Calculations on CsYS2O8 (P-3m1) with DFT (r2SCAN) yield a static k value of 6.1.
Calculations on hexagonal InGaO3 (sheared by +0.75% between the [0001] and [11-20] axes) with DFT (PBEsol) yield a static k value of 12.8.
Calculations on ZrTi2O6 (Cm) (pressure: 7.5 GPa) with DFT (PBEsol) yield a static k value of 31.5.
Calculations on SrPtSe6 (P-1) with DFT (PBEsol) (remark: doubtful) yield a static k value of 23.6.
With DFT (PBEsol), we obtain for Rb2Li2CaZnSe4 (C222) (sheared by +1.12% between the [010] and [001] axes) a static k value of 10.8.
As measured, unstrained Nb2O5 (amorphous) has a static permittivity of 41.4 (ac value). Calculations on niobium(V) oxide (C2/m) (uniaxial [001] strain of +1%) with DFT (r2SCAN) yield a static k value of 37.3.
Experiment gives unstrained YInO3 (P63cm) a static permittivity of 10 (295 K, impedance spectroscopy). Calculations on orthorhombic yttrium indium oxide (ε_biax = -1.6% in the (010) plane) with DFT (r2SCAN) yield a static k value of 21.6.
With DFT (PBEsol), we obtain for CaGaAlS4 (Cmcm) a static k value of 9.8.
Calculations on Ca2PtO4 (Pbam) with DFT (PBEsol) yield a static k value of 11.7.
With DFT (PBEsol), we obtain for CdHgZn2S4 (R3m) (remark: doubtful) a static k value of 12.1.
Calculations on barium hexafluorotitanate (R-3m) (uniaxial [11-20] strain of +2.4%) with r²SCAN+D3(BJ) yield a static k value of 10.5.
With DFT (PBEsol), we obtain for MgLa2GeO6 (R-3) (uniaxial [11-20] strain of +1%) (remark: doubtful: the cells may differ in a second way, such as a distortion that only some of them made, so their differences needn't come from the stated change) a static k value of 25.0.
Calculations on KInS (P21/m) with DFT (PBEsol) (remark: doubtful) yield a static k value of 16.0.
With DFT (r2SCAN), we obtain for NaLiCuPS4 (I-4) (ε_biax = +0.8% in the (001) plane) a static k value of 8.6.
With r²SCAN+D3(BJ)-ATM, we obtain for CsIrTe2 (R-3m) (uniaxial [0001] strain of +1.5%) (remark: doubtful) a static k value of 13.2.
With DFT (PBEsol), we obtain for calcium polonide (Fm-3m) (remark: doubtful) a static k value of 13.8.
With r²SCAN+D3(BJ)-ATM, we obtain for ordered Mg0.5Hg0.5S (Pmc21) a static k value of 11.1.
With r²SCAN+D4, we obtain for BaSrCaS3 (C2/m) a static k value of 11.9.
Calculations on Na2SrPbBr6 (R3) (using the Na2SrPbCl6 cell parameters) with DFT (r2SCAN) yield a static k value of 7.2.
With r²SCAN+D4, we obtain for 3R-silver aluminum oxide (ε_biax = +2.4% in the (10-10) plane, all other strains zero) a static k value of 10.4.
Calculations on K2NaBr3 (Immm) with DFT (PBEsol) yield a static k value of 8.0.
With DFT (r2SCAN), we obtain for ordered Ga0.5Al0.5P (I-42d) a static k value of 10.4.
With DFT (PBEsol), we obtain for CsKPt3Se4 (Fmm2) (remark: doubtful) a static k value of 12.2.
Experimentally, La(Mg0.5Ti0.5)O3 (alloy, P21/c) has a static permittivity of 29 (ceramic, at microwave frequency). Calculations on MgLa2TiO6 (R-3) with r²SCAN+D3(BJ) yield a static k value of 40.6.
With DFT (PBEsol), we obtain for LiCa2AgI6 (R3) a static k value of 9.9.
Calculations on palladium selenate (C2/c) (uniaxially strained by +3.6% along [100], zero transverse strain) with DFT (PBEsol) yield a static k value of 6.3.
Calculations on BeZn2SeTeS (Cm) with DFT (PBEsol) yield a static k value of 10.0.
Calculations on Rb2SrCd2O4 (C2/m) with DFT (r2SCAN) yield a static k value of 9.1.
Calculations on BaYBS4 (C2/m) with DFT (r2SCAN) yield a static k value of 23.5.
With DFT (PBEsol), we obtain for monoclinic ScOF (P21/c) a static k value of 13.0.
With DFT (r2SCAN), we obtain for MgBeGe2P4 (I-4) (-3.6% biaxial strain in the (001) plane, other dimensions held) a static k value of 10.7.
With DFT (r2SCAN), we obtain for K4SnPbSe2Te2 (Pm) a static k value of 10.1.